r2SCAN predicts that a Ti_Pt center (next to 2 Cu and 10 Pt) in CuPt7 (Fm-3m, no. 225) (site fraction 1/28) has a density of states N(E) averaged over approximately EF ± 0.4 eV of 0.960 states/eV per atom.
HISS predicts that MoCrTi2C4 (P-1, no. 2) has a density of states N(E) averaged over approximately EF ± 0.4 eV of 0.151 states/eV per atom and a highest spin magnetic moment among all atomic sites of 2.446 Bohr magnetons.
LDA gives Ga3CuAu4La2 (P-4m2, no. 115) a density of states N(E) averaged over approximately EF ± 0.4 eV of 0.551 states/eV per atom.
r2SCAN predicts that a Pb_Ta center in 2H-TaS2 (P6_3/mmc, no. 194) (site fraction 1/8) (remark: doubtful: the cells may differ in a second way, such as a distortion that only some of them made, so their differences needn't come from the stated change) has a density of states N(E) averaged over approximately EF ± 0.4 eV of 0.518 states/eV per atom.
HSE06 gives a neutral V_W center (site 2 of 2) in W2TaTi2N5 (P3m1, no. 156) (40-atom supercell) a density of states N(E) averaged over approximately EF ± 0.4 eV of 0.316 states/eV per atom.
AM05 gives AlB2-type CrB2 a density of states N(E) averaged over approximately EF ± 0.4 eV of 0.747 states/eV per atom, a spin polarization around the Fermi energy of 44.14 % and a highest spin magnetic moment among all atomic sites of 1.089 Bohr magnetons. Measurements on it find an ordered moment of 0.5 μB (hexagonal C32 (AlB2-type), single crystal, for Cr, neutron scattering).
N12 gives a neutral Al_Ga center in AlGaRh2Mn2Ti2 (P-4m2, no. 115) (32-atom supercell) a density of states N(E) averaged over approximately EF ± 0.4 eV of 0.959 states/eV per atom, a spin polarization around the Fermi energy of -67.20 %, a total magnetic moment per cell of 7.374 Bohr magnetons and a highest spin magnetic moment among all atomic sites of 1.234 Bohr magnetons.
r²SCAN+rVV10 predicts that a neutral V_B center in IrFeB (Fdd2, no. 43) (24-atom supercell) has a density of states N(E) averaged over approximately EF ± 0.4 eV of 0.521 states/eV per atom, a spin polarization around the Fermi energy of -48.26 %, a total magnetic moment per cell of 24.35 Bohr magnetons and a highest spin magnetic moment among all atomic sites of 3.168 Bohr magnetons.